crystal  symmetry  system  method  remark  result  lab value
CdSe  -  film, in (10-10) orientation,, t ≈ 15 Å, outermost Se atoms replaced with Te  GGA-PBE  -  theoretical band gap 0.65 eV  -
C54-TiSi2(001) surface  -  film 4.2 angstroms in thickness  GGA-PBEsol  -  density of states within about 0.2 eV of the Fermi level 0.799 states/eV per atom  -
MoCoNiSi3  R3m  (11-20) surface, 5.7 Å film  PET-OMat-S (machine-learned potential)  -  surface energy 1.81 J/m2  -
Al4Se3S  P3m1  Zn substituting for Al (site 2 of 4), 1 in 16  PBE+D3(BJ)  -  lattice constant a 3.709 Å; lattice constant c 15.80 Å; mean distance from the doped site to its 4 nearest neighbours 2.459 Å; change in volume per atom -1.289 %  -
Li2Si2O5  No. 37  substitutional Cd on the Li site, x_Cd = 25%  r2SCAN meta-GGA  -  theoretical widest gap near the Fermi level 3.282 eV; theoretical gap between filled and empty levels 0.000 eV  -
Si2CGe  R3m  (11-20) surface, 10.1 Å film  GGA-PBEsol  -  work function 4.48 eV  -
AlTaCSi(11-20) surface  No. 160  film 6.1 angstroms in thickness  r2SCAN meta-GGA  doubtful: it includes the strain energy of another functional's geometry  surface energy 1.85 J/m2  -
SnPtS2Se2  No. 6  -  GGA-PBE  doubtful: it includes the strain energy of another functional's geometry  formation energy -0.35 eV/atom  -
In3GaPSb3  Pmm2  neutral Sb vacancy (site 2 of 3), 32-atom cell, from the pure elements  r2SCAN meta-GGA  doubtful: it includes the strain energy of another functional's geometry  formation energy 2.43 eV  -
ZnCd3O4  No. 215  -  AM05  -  highest zone-centre vibration of the computed cell 516.0 cm⁻¹; energy of mixing from ZnO and CdO in the F-43m structure 14.92 meV/atom  -
Hf6TaC7  No. 12  substitutional B on the C site (site 3 of 4), x_B = 14.3%  MS2  -  density of states within about 0.4 eV of the Fermi level 0.167 states/eV per atom  -
zinc-blende GaP(110) surface  No. 216  film 7.8 angstroms in thickness  GGA-PBE  -  ionization potential 5.37 eV  ionisation energy = 6.01 eV ((110) face)